Computed values

formula & space group & case & functional & remark & electron affinity (EA) [eV] & observed \\
\hline
ordered Sn0.5Ge0.5SSe & C2/m, #12 & sheet, 1 monolayer & PBEsol+D3(BJ) & - & 5.51 & - \\
NaH & Fm-3m, #225 & (001)-oriented surface, 12.0 Å thick film & DFT (PBEsol) & - & 0.86 & - \\
ordered Ge0.75Si0.25 & P6_3mc, #186 & (10-10)-oriented surface, H-capped slab of thickness 10.4 Å & r2SCAN+rVV10 & - & 3.61 & - \\
Mo2S3Se & Pm & sheet, 4 layers & r2SCAN+D3(BJ) & doubtful & 5.76 & - \\
GaS & R-3m, #166 & sheet, N = 3 layers & PBE+D4 & - & 3.90 & - \\
C & R-3, #148 & (10-11)-oriented surface, H-capped slab of thickness 7.1 Å & DFT (PBE) & - & 0.38 & - \\
Sn2GeSe6 & - & sheet & r2SCAN meta-GGA & - & 5.54 & - \\
Hf2ZrS6 & - & sheet & RPBE & - & 5.07 & - \\
InCl & Cmcm, #63 & (100)-oriented surface, 4.3 Å thick film & DFT (PBEsol) & - & 3.21 & - \\
LaSbO4 & Pbcn, #60 & (010)-oriented surface, 6.5 Å thick film & DFT (PBE) & - & 2.62 & - \\
ordered InP0.5Sb0.5 & R3m, #160 & (11-20)-oriented surface, 8.8 Å thick film & DFT (PBEsol) & - & 3.95 & - \\
YCl3 & C2/m, #12 & sheet, 1 monolayer & HSE06@PBE & - & 2.75 & - \\
monoclinic Cu2GeS3 & Cc, #9 & (010)-oriented surface, 16.7 Å thick film & PW91 & - & 4.66 & - \\
VScAs2Br2 & Pm, #6 & sheet, 1 monolayer & rev-vdW-DF2 & doubtful & 4.99 & - \\
SiWN2 & P3m1, #156 & (11-20)-oriented surface, 4.3 Å thick film & DFT (PBE) & - & 4.13 & - \\
rock-salt PbTe & - & (001)-oriented surface, 9.8 Å thick film & PBE+SOC & - & 4.36 & PbTe (Fm-3m): electron affinity = 4.6 eV (photoemission) \\
low cristobalite (SiO2) & - & (100)-oriented surface, 7.5 Å thick film & DFT (PBEsol) & - & 2.37 & SiO2 (amorphous): electron affinity = 0.9 eV (300 K, approximate) \\
alpha-quartz GeO2 & P3_121, #152 & (0001)-oriented surface, 7.5 Å thick film & DFT (PBE) & - & 5.10 & - \\
ordered Mg0.5Zn0.5O & C2/m, #12 & (100)-oriented surface, 12.9 Å thick film & DFT (PBE) & - & 3.04 & - \\
monoclinic Ga2O3 & - & (100)-oriented surface, 11.9 Å thick film & DFT (PBEsol) & - & 4.87 & electron affinity = 4 eV (single crystal, (100) face, photoemission spectroscopy) \\
ordered MoSe0.25S0.75Te & - & sheet & DFT (PBEsol) & doubtful & 4.60 & - \\
GeSb2Se2Te2 & R3m & sheet, 1 layer & r2SCAN+rVV10 & doubtful & 3.97 & - \\
2H-CuGaO2 & P63/mmc & (11-20) surface, 6.0 Å film & DFT (PBE) & - & 4.20 & - \\
HfSSe & P2/m, #10 & sheet, N = 3 layers & PBE+D3(BJ) & - & 5.25 & - \\